formula; symmetry; case; method; computed lowest direct band-gap energy E_dir [eV]; expt.
skippenite (Bi2Se2Te); -; -; PBE0@PBE; 1.478; Bi2Se2Te (alloy, R-3m): band gap = 0.25 eV (ARPES at 10-80 K)
LiGaSe2; I-42d; (110) surface, 4.2 Å film; HSE06@PBE; 3.646; bulk LiGaSe2 (I-42d): band gap = 3.4 eV (powder, optical band gap)
CoIn2Na3O6; No. 12; (010) surface plane, 9.4 Å film; r2SCAN meta-GGA; 1.231; -
carbon; No. 227; (111) surface plane, 4.1 Å film, hydrogen-capped; LDA (VWN); 3.091; bulk C (diamond, Fd-3m): smallest direct gap = 7.4 eV (300 K)
Cs3BrI2; No. 65; -; PBE+D3(BJ); 4.034; -
scheelite hafnium germanate; -; (001) surface plane, 5.3 Å film; GGA-PBE; 3.459; -
indium(III) arsenide; -; (110) film, about 9 Å thick, with Sb for the outermost As; PBE+D3(BJ); 0.635; -
TaVO5; Pmn21; (100) surface, 3.8 Å film; revPBE; 2.190; -
Ga5P3As2; R3m; (11-20) surface, 4.0 Å film; HSE03; 2.478; GaP0.6As0.4 (alloy, F-43m): smallest direct gap = 2.16 eV (polycrystal, 1e+17 carriers per cm³, 300 K, electroreflectance)
PtCs2C2; No. 164; (11-20) surface plane, 5.8 Å film; r2SCAN meta-GGA; 1.309; -
Ge2N2O; -; (110) film, about 9 Å thick, with As for the outermost N; HSEsol; 1.147; -
ordered GaTe0.5Se0.5; No. 160; sheet, 3 layers; r²SCAN+D3(BJ); 0.931; GaTe0.5Se0.5 (alloy, monoclinic, C2/m): band gap = 1.8 eV (nanostructure, photoluminescence)